Simulation summary

Calculations on calcium ferrate(IV) [#167] (double counting: following, kelvin: 600) with PBEsol+DMFT at 600 K yield a magnetic-ion contribution to the states at the poorer edge of that gap of 0.0 %. With r2SCAN meta-GGA, we obtain for GeNiPt2 [#140] a calculated Eg of 0.00 eV. Calculations on Ba2O [#72] with GGA-PBE yield a mass density of 3.26 g cm⁻³, an atomization energy per atom of 4.02 eV per atom and a DOS at the Fermi level of 0.83 per eV per atom. With r²SCAN+D4, we obtain for tetrafluorophosphorane [#63] a mass density of 2.45 g cm⁻³. With r2SCAN meta-GGA, we obtain for AlGe2O6Rb [#12] a total magnetic moment per atom of 0.00 μB/atom. Calculations on Ni2Re2Ta2W3 [#139] with r2SCAN meta-GGA yield a total magnetic moment per atom of 0.00 μB/atom. With GGA-PBE, we obtain for AgBa2ClO2 [#166] a mass density of 4.69 g cm⁻³, a decomposition energy ΔEd (compound minus competing phases) of -43 meV atom⁻¹ and an atomization energy per atom of 4.40 eV per atom. Calculations on Ti3CrC4 [Pm-3m] (no spin) with r2SCAN meta-GGA yield a mass density of 5.24 g cm⁻³, an atomization energy per atom of 6.60 eV per atom and a DOS at the Fermi level of 0.57 per eV per atom. With r²SCAN+U+rVV10, we obtain for ClSTi [#1] a calculated minimum vertical gap between the valence and conduction bands of 1.20 eV. Calculations on ClLu3O4 [#8] with HSE06 hybrid DFT yield a heat of formation of -3.41 eV per atom. Calculations on Ag3CsS2 [#166] with HSEsol yield a V/N of 34.2 Å³/atom. Experimentally, Ag3CsS2 (C2/m) has a volume of 24.09 Å³/atom (diffraction). Calculations on SbICl2 [Pnma] with r²SCAN+rVV10 yield a mass density of 4.04 g cm⁻³, a decomposition energy ΔEd (compound minus competing phases) of 28 meV atom⁻¹ and an atomization energy per atom of 2.55 eV per atom.